Q: What does HSE06 hybrid DFT give for orthorhombic Pt3CaO6 (Cmmm, no. 65)?
A: The theoretical direct band gap is 1.11 eV, the theoretical band gap in the presence of spin-orbit coupling is 1.03 eV and the theoretical direct band gap with SOC is 1.03 eV.

Task: estimate the HSE06 hybrid DFT result for monoclinic cadmium metasilicate (CdSiO3) (C2/c, no. 15).
Answer: theoretical direct band gap 4.63 eV and theoretical band gap in the presence of spin-orbit coupling 4.45 eV
In experiments on CdSiO3 (P21/c), the band gap is 5.1 eV (powder, 10 K, synchrotron UV-VUV luminescence excitation edge).

Task: estimate the HSE06 hybrid DFT result for monoclinic SnTiF6 (C2/c, no. 15).
Answer: theoretical direct band gap 4.14 eV, theoretical band gap in the presence of spin-orbit coupling 4.08 eV and theoretical direct band gap with SOC 4.13 eV

Task: estimate the r2SCAN+rVV10 result for triclinic ZnLi2GeBr6 (P1, no. 1).
Answer: theoretical direct band gap 3.62 eV

Q: What does HSE06 hybrid DFT give for triclinic Ti11O14 (P-1, no. 2)?
A: The theoretical direct band gap is 1.01 eV.

Q: What does HSE06 hybrid DFT give for orthorhombic Sr3GeCl2 (Immm, no. 71)?
A: The theoretical direct band gap is 0.48 eV, the theoretical band gap in the presence of spin-orbit coupling is 0.40 eV and the theoretical direct band gap with SOC is 0.48 eV.

Task: estimate the HSE06 hybrid DFT result for rhombohedral Rh3FeZn2O8 (R-3m, no. 166).
Answer: theoretical direct band gap 2.77 eV

Task: estimate the HSE06 hybrid DFT result for Li2PrTbO2Se2 (P4mm) (remark: 4f levels left out).
Answer: theoretical direct band gap 3.51 eV

Task: estimate the HSE06 hybrid DFT result for Li2IBr (P3m1).
Answer: theoretical direct band gap 5.17 eV, theoretical band gap in the presence of spin-orbit coupling 4.80 eV and theoretical direct band gap with SOC 4.80 eV

Q: What does r2SCAN meta-GGA give for triclinic Li2Ba6Pb3P12O40 (P-1, no. 2)?
A: The theoretical direct band gap is 4.67 eV and the theoretical band gap in the presence of spin-orbit coupling is 4.15 eV.

Task: estimate the r2SCAN+rVV10 result for triclinic C30H38N4O6S2 (P-1, no. 2).
Answer: theoretical direct band gap 3.51 eV

Q: What does HSE06 hybrid DFT give for 6H-strontium manganese trioxide?
A: The theoretical direct band gap is 3.01 eV.
In experiments on SrMnO3 (4H hexagonal perovskite, P63/mmc), the band gap is 2.5 eV (film, UV-Vis transmission).

Task: estimate the HSE06 hybrid DFT result for monoclinic Nb3Ca2O8 (C2/m, no. 12).
Answer: theoretical direct band gap 1.37 eV

Q: What does HSE06 hybrid DFT give for CeCrTiO6 (P42nm)?
A: The theoretical direct band gap is 1.70 eV.

Task: estimate the HSE06 hybrid DFT result for cubic IrNaRb2O6 (Fm-3m, no. 225).
Answer: theoretical direct band gap 1.37 eV, theoretical band gap in the presence of spin-orbit coupling 1.29 eV and theoretical direct band gap with SOC 1.32 eV

Q: What does GW (G₀W₀@HSE06) give for rock-salt lanthanum mononitride?
A: The theoretical direct band gap is 0.88 eV, the QP renormalization factor Z_VBM is 0.74, the Z_CBM is 0.80, the theoretical band gap in the presence of spin-orbit coupling is 0.80 eV and the theoretical direct band gap with SOC is 0.80 eV.